First-principles data

Q: What does vdW-DF2 give for BaSrV₂O₇ [C2]?
A: The calculated VBM–CBM gap is 3.04 eV.

Q: What does LDA+U give for MnNiF₆ [R3̄]?
A: The magnetic moment is 0.62 μB per atom.
In the lab, MnNiF6 (R-3) shows a saturation moment per atom of 0.569 μB (LiSbF6 type, 4.2 K, magnetization vs 1/H).

Task: estimate the HSE06 result for InAl₂N₃ [P3̄m1] (ε_[11̄00] = +1%, uniaxial).
Answer: calculated Eg (direct) 4.147 eV

Task: estimate the PET-MAD-S 1.6 (machine-learned potential) result for LaIrAs [I41md] (-1% biaxial strain in the (100) plane) (remark: without LO-TO splitting).
Answer: maximum zone-center phonon frequency (no LO-TO splitting) 241 cm-1

Q: What does r²SCAN give for GaAl2As2Sb [I-4m2]?
A: The V/N is 25.0 Å3/atom.

Q: What does PBEsol give for Pt₂Cu₃Ni₃ [Fmmm]?
A: The V/N is 12.0 Å3/atom.

Task: estimate the AM05+U result for Ca₂Ti₂SnSiO₁₀ [C2].
Answer: calculated VBM–CBM gap 3.09 eV

Q: What does MS-B86bl give for LiNa₂AgI₄ [I4̄2m]?
A: The directionally averaged hole effective mass (harmonic mean) is 2.643 mₑ.

Task: estimate the PBEsol result for InNbO4 [P2/c] (at 8 GPa).
Answer: V/N 11.5 Å3/atom
As measured, InNbO4 (P2/c) at ambient pressure has a volume of 11.96 Å³/atom (diffraction).

Q: What does HSE06 give for Y₃AgAl₃Si₂ [P6̄2m]?
A: The Voigt–Reuss–Hill shear modulus is 59.00 GPa, the Young's modulus (Voigt–Reuss–Hill average) is 145.1 GPa, the C11 is 147.5 GPa, the C12 is 59.80 GPa, the C13 is 55.01 GPa and the C33 is 172.4 GPa.

Q: What does BEEF-vdW give for RbCl2F [P4/mmm]?
A: The effective mass of electrons is 0.64 mₑ.

Q: What does r²SCAN give for Ba₃SrZn₂As₂Sb₂ [Pm]?
A: The formation enthalpy is -1.08 eV atom⁻¹.

Task: estimate the HSE06 result for Ga₅As₄Sb [Cm].
Answer: V/N 24.1 Å3/atom

Q: What does r²SCAN give for MoCuZn [P4mm] (on the lattice of MoIrZn)?
A: The D(E) averaged from about 0.2 eV below to about 0.2 eV above EF is 0.426 states/eV per atom, the intraband plasma frequency ωp (isotropic average) is 5.312 eV, the Drude plasma frequency for light polarized in the basal plane is 5.787 eV, the free-carrier plasma energy in the c direction is 4.207 eV, the ⟨ρλ⟩ (orientational average) is 11.38 10⁻¹⁶ Ω m² and the in-plane ρλ product is 9.992 10⁻¹⁶ Ω m².

Q: What does HSE06 give for In₂BNSb₂ [Cm]?
A: The D(E) averaged from about 0.2 eV below to about 0.2 eV above EF is 0.140 states/eV per atom.

Q: What does HSE06 give for Ba₂AuAgAs₂ [Amm2]?
A: The D(E) averaged from about 0.4 eV below to about 0.4 eV above EF is 0.029 states/eV per atom.

Q: What does PBEsol give for double perovskite MgLa₂GeO₆ (ε_[112̄0] = +2%, uniaxial)?
A: The static k value is 27.7.

Q: What does PBEsol give for Ta₅WLi₄ [Cmmm]?
A: The vL (polycrystal) is 3.314 km/s, the vt (polycrystal) is 1.831 km/s and the θD^el is 236.8 K.

Task: estimate the HSE06 result for MgSn2O5 [Cmcm].
Answer: calculated VBM–CBM gap 3.61 eV

Task: estimate the r²SCAN result for ScGe2BiSe5 [P3m1] (remark: doubtful: it includes the strain energy of another functional's geometry).
Answer: formation enthalpy -0.68 eV atom⁻¹

Task: estimate the PBEsol result for ZrFeRhGa [F4̄3m] (+1.5% equibiaxial strain in (001), other strain components zero) (remark: without LO-TO splitting).
Answer: maximum zone-center phonon frequency (no LO-TO splitting) 218 cm-1

Task: estimate the PBEsol result for Zr₃ScAu₄ [I4mm].
Answer: V/N 19.3 Å3/atom

Task: estimate the HSE06 result for Rb₃TeF [Pm3̄m] (ε_biax = +3% in the (001) plane).
Answer: volumetric mass density 3.735 g/cc, avg. NN distance rNN 3.031 angstrom, shortest Te–X distance (X in the first shell) 3.959 angstrom, maximum first-shell bond length around tellurium 4.045 angstrom and strain perpendicular to the (001) plane -1.385 %

Task: estimate the HSE06 result for Ta₂AgAl [I4/mmm].
Answer: formation enthalpy 0.02 eV atom⁻¹

Q: What does PBEsol on HSE06 bands+SOC give for 3C-AlN (at 16 gigapascals)?
A: The directionally averaged electron mobility at 300 K is 528.9 cm²/(V s) and the Tr(μh)/3 at T = 300 K is 23.08 cm²/(V s).
Experimentally, AlN (P63mc) at ambient pressure has an electron mobility of 426 cm²/(V s). Experimentally, AlN (wurtzite, P63mc) at ambient pressure has a hole mobility of 14 cm²/(V s) (highest value).

Task: estimate the SevenNet-l3i5 (machine-learned potential) result for Co₂NbSi₂ [I4/mmm] (ε_biax = +1.6% in the (100) plane) (remark: without LO-TO splitting).
Answer: maximum zone-center phonon frequency (no LO-TO splitting) 554 cm-1

Q: What does PBEsol give for CsRb₃Br₃I [Amm2]?
A: The static k value is 5.9.

Q: What does LDA give for MgNiO₂ [I4₁/amd] (ε_biax = +2% in the (001) plane) (remark: not the ground state)?
A: The magnetic moment is 0.23 μB per atom.

Q: What does PBEsol give for SrCa2Zn3 [P4/mmm]?
A: The V/N is 25.0 Å3/atom.

Task: estimate the LDA result for Al₄NPAs₂ [P4̄2m] (+2% equibiaxial strain in (001), other strain components zero).
Answer: calculated VBM–CBM gap 0.00 eV

Q: What does r2SCAN+D3(BJ) give for Cu₂HgSnS₂Se₂ [C2] (remark: doubtful: it includes the strain energy of another functional's geometry)?
A: The formation enthalpy is -0.37 eV atom⁻¹.

Task: estimate the HSE06 result for Sr₃GaO [Pm3̄m].
Answer: D(E) averaged from about 0.2 eV below to about 0.2 eV above EF 0.712 states/eV per atom